Task: estimate the DFT-r2SCAN result for Mn2SeTe (Pmmn) (on the lattice of Cd2SeTe).
Answer: density of states within about 0.2 eV of the Fermi level 0.083 states/eV per atom, spin polarisation near the Fermi level 99.93 % and largest spin moment on one atom 4.549 μB

Q: What does MACE-MPA-0+D3(BJ) (machine-learned potential) give for Ge2S3H2 (R-3) (at 4.5 GPa)?
A: The volume is 16.7 Å³ per atom.

Q: What does HSE06+D3(BJ) give for monoclinic Cl6 In1 Y1 (C2, #5)?
A: The calculated band gap is 5.05 eV.

Q: What does mBEEF give for Sc9Al3N2 (P-3m1) (+3% biaxial strain in the (0001) plane)?
A: The calculated band gap is 0.00 eV.

Q: What does DFT-r2SCAN give for SrO6Br2 (C2/c)?
A: The formation energy is -0.77 eV per atom.

Q: What does DFT-PBEsol give for V3Ag (Pm-3m) (at 7.5 GPa)?
A: The density of states within about 0.2 eV of the Fermi level is 1.578 states/eV per atom and the mean Fermi velocity is 2.537 10⁵ m/s.

Q: What does MACE-MPA-0+D3(BJ) (machine-learned potential) give for C30H15IN9 (P1) (at 2 GPa)?
A: The volume is 11.2 Å³ per atom.
Experiment gives C30H15IN9 (P1) at ambient pressure a volume of 12.48 Å³/atom (293 K, diffraction).

Task: estimate the DFT-r2SCAN result for KCdInCl6 (P312) (on the lattice of RbCdInCl6).
Answer: electron effective mass 0.66 electron masses